First-principles data

As measured, CsCl (Pm-3m) has a highest zone-centre phonon of 101 cm⁻¹ (film, far-infrared transmission). At the r2SCAN+rVV10 level, α-caesium chloride [Pm-3m] (remark: without LO-TO splitting) shows a top optical phonon of 107 cm-1.
At the HSE06 hybrid DFT level, the thallium cadmium iodide Tl4CdI6 [P4/mnc] shows an energy of formation of -0.73 eV/atom.
When ZnSc2S4 (Fd-3m) is measured, the band gap is 2.07 eV (powder, diffuse reflectance). According to r2SCAN0, ZnSc2S4 thiospinel has a calculated band gap of 2.52 eV.
As measured, Bi2Te3 (R-3m) has a cohesive energy of 2.34 eV per atom (heats of formation). At the AFQMC level, rhombohedral dibismuth tritelluride [R-3m] (using the r2SCAN-rVV10 relaxed structure) shows a cohesive energy of 2.76 eV per atom.
In experiments on Cu3NbS4 (P-43m), a = 5.501 Å (powder XRD). According to PBE0, sulvanite-type copper niobium sulfide has a lattice constant a of 5.561 Å.
As measured, Na2ZnGe2S6 (Cc) has a band gap of 3.25 eV. According to an optimally tuned hybrid with spin-orbit coupling, Na2ZnGe2S6 [Cc] (structure relaxed at the r²SCAN level) has a calculated band gap of 4.37 eV.
As measured, K3B6O10Cl (R3m) has a = 10.062, c = 8.836 Å (293 K, diffraction). At the optB86b-vdW level, K3B6O10Cl (KBOC) [R3m] shows a lattice constant a of 10.100 Å and a lattice constant c of 8.832 Å.
According to vdW-DF2, ZrSeS [P3m1] has a volume of 26.7 Å³/atom.
At the r2SCAN+D4 level, CeB4 (cerium tetraboride) [P4/mbm] shows a net moment of 0.03 μB/atom.
When NaOsO3 (Pnma) is measured, the ordered moment is 1 μB (perovskite, for Os). At the LAK level, the sodium osmium oxide NaOsO3 [Pnma] shows a spin moment of Os of 1.27 μB.
In the lab, La2Zr2O7 (Fd-3m) shows a volume of 14.35 Å³/atom (diffraction). According to r2SCAN0, La2Zr2O7 (lanthanum zirconium oxide) [Fd-3m] has a volume of 14.2 Å³/atom.
In experiments on Tl2CdSnSe4 (I-42m), a = 8.049, c = 6.857 Å (polycrystal, powder X-ray diffraction). According to r2SCAN meta-GGA, the thallium cadmium tin selenide Tl2CdSnSe4 [I-42m] has a lattice constant c of 6.935 Å.
Experiment gives Zn2MoO4(SeO3) (P21) a volume of 13.87 Å³/atom (293 K, diffraction). At the revPBE+D3 level, Zn2MoO4(SeO3) [P21] (remark: D3 may have made this false) shows a volume of 14.0 Å³/atom.
According to PET-OMATPES (a learned potential that was trained on r2SCAN), at its own relaxed structure and not DFT's, WCl4 [C2/m] has a volume of 24.4 Å³/atom.
Measurements on CsPbI3 (Pnma) find a volume of 44.39 Å³/atom (293 K, diffraction). According to optB88-vdW, delta-CsPbI3 [Pnma] has a volume of 45.0 Å³/atom.
When LaB6 (Pm-3m) is measured, the C44 is 84 GPa (single crystal, 200 K, ultrasonic). At the optB86b-vdW level, LaB6 (lanthanum hexaboride) [Pm-3m] shows an elastic constant C33 of 475 GPa, an elastic constant C44 of 89.8 GPa and an elastic constant C66 of 89.8 GPa.
According to HSE06+D3, BaTi5O11 (barium pentatitanate) [P2_1/c] (remark: of the electrons alone, at long wavelengths) has a refractive index of 2.22 and a birefringence of 0.0624.
As measured, TiFe (Pm-3m) has a C12 of 86 GPa (B2 (CsCl type), ultrasonic resonance and velocity) and a C44 of 74.9 GPa (B2 (CsCl type), ultrasonic resonance and velocity). According to r2SCAN meta-GGA, intermetallic TiFe [Pm-3m] has an isotropic shear modulus of 118 GPa, an isotropic Young's modulus of 296 GPa, an isotropic Poisson's ratio of 0.260, an elastic constant C12 of 95.8 GPa, an elastic constant C13 of 95.8 GPa and an elastic constant C44 of 93.4 GPa.
According to vdW-DF-cx, GdMnO3 (gadolinium manganite) [Pnma] has a spin moment of Gd of 6.76 μB and a spin moment of Mn of 3.22 μB.
According to HSE06, corrected for spin-orbit coupling, the strontium tin selenide Sr2SnSe5 [P2_12_12] has a calculated least direct gap of 1.89 eV.
Experimentally, BeAlSiO4(OH) (P21/c) has c = 4.633 Å (euclase, monoclinic, single crystal, 300 K, P21/a setting, single-crystal XRD, on the paper's own axes). At the HSE06+D3 level, euclase (BeAlSiO4(OH)) shows a lattice constant a of 4.601 Å, a lattice constant b of 14.216 Å, a lattice constant c of 4.749 Å and a cell angle β of 100.18 degrees.
Measurements on Cs2SnBr6 (Fm-3m) find a = 10.77 Å (K2PtCl6 type). At the r2SCAN+rVV10 level, vacancy-ordered double perovskite cesium hexabromostannate(IV) shows a lattice constant a of 10.778 Å.
Experimentally, Ti2GaN (P63/mmc) has a = 3 Å. At the DFT (PBE) level, the titanium gallium nitride Ti2GaN [P6_3/mmc] shows a lattice constant a of 3.012 Å and a lattice constant c of 13.343 Å.
Measurements on NdScO3 (Pnma) find a band gap of 5.52 eV (film, ellipsometry). At the G0W0 from r2SCAN level, orthorhombic perovskite neodymium scandium oxide (structure relaxed at the r²SCAN level) (remark: 4f levels left out) shows a calculated least direct gap of 6.89 eV.